DFT results

| Formula | Space group | Case | Functional | Remark | top zone-centre optical mode [cm⁻¹] | measured |
|---|---|---|---|---|---|---|
| Cd2O4Rb2Sr | C2/m, no. 12 | lattice fixed to that of Rb2BaCd2O4 | r2SCAN | without LO-TO splitting | 458 | - |
| Ta6VCr2Co3 | Immm | - | PBEsol | without LO-TO splitting | 287 | - |
| Ga4TeS3 | P3m1 | -1.5% biaxial strain in the (0001) plane | rVV10 | without LO-TO splitting | 326 | - |
| F5N2P | Immm, no. 71 | - | r2SCAN+D3(BJ) | without LO-TO splitting | 2419 | - |
| ordered Mg3In0.5Al0.5 | Amm2, no. 38 | - | PBEsol | without LO-TO splitting | 261 | - |
| MoNV2 | P4/nmm, no. 129 | - | SevenNet-l3i5 (machine-learned potential) | without LO-TO splitting | 624 | - |
| Al3MnRh2 | P4/mmm, no. 123 | +1.5% isotropic strain within the (001) plane | PBEsol | without LO-TO splitting | 401 | - |
| Al2CO (aluminum monoxycarbide) | I-42d, no. 122 | - | MACE-MPA-0 (machine-learned potential) | without LO-TO splitting | 815 | - |
| Mg3Rh2Sc3 | P-62m, no. 189 | - | PET-OMat-S (machine-learned potential) | without LO-TO splitting | 286 | - |
| Ba2H7Tc | Cm, no. 8 | - | PET-OMat-S+D3(BJ) (machine-learned potential) | without LO-TO splitting | 1922 | - |
| L12 FePd3 | - | - | MACE-MPA-0 (machine-learned potential) | without LO-TO splitting | 207 | - |
| AsIrTe | Pmn2_1, no. 31 | +2% (100) biaxial strain, out-of-plane dimension fixed | r2SCAN | without LO-TO splitting | 248 | - |
| GeHfS8Si2 | Cmm2, no. 35 | - | r2SCAN | without LO-TO splitting | 441 | - |
| ZrPtZn2 | F-43m | - | PET-OMAD-S (machine-learned potential) | without LO-TO splitting | 207 | - |
| Sc2Te2Se | Cc | +4.5% shear strain between [010] and [001] | PET-OMat-S (machine-learned potential) | without LO-TO splitting | 265 | - |
| HgCdC4N4S4 | I-4 | - | r2SCAN | without LO-TO splitting | 2202 | highest zone-centre phonon 2120 cm⁻¹ (FTIR absorption) |
| CoGe3Ni2 | P4/mmm, no. 123 | - | PET-OMat-S (machine-learned potential) | without LO-TO splitting | 193 | - |
| C2FeN2S2 | C2/m, no. 12 | ε = +1.5% along [100], all other strain components zero | r2SCAN+rVV10 | not the ground state; without LO-TO splitting | 2149 | - |
| Al2Co3Cu | P4mm, no. 99 | - | r2SCAN | doubtful; without LO-TO splitting | 334 | - |
| CdSeTeZn | P3m1, no. 156 | - | PBEsol | without LO-TO splitting | 221 | - |
| GeInSbTe4 | R3m, no. 160 | - | r2SCAN+rVV10 | without LO-TO splitting | 173 | - |
| HfIrMnTi | P4mm, no. 99 | - | HSE06 | without LO-TO splitting | 350 | - |
| At4Cd4Cl3F | I-42m, no. 121 | - | rVV10 | without LO-TO splitting | 281 | - |
| BeLi2SiTe4 | I-4, no. 82 | - | PBEsol | without LO-TO splitting | 458 | - |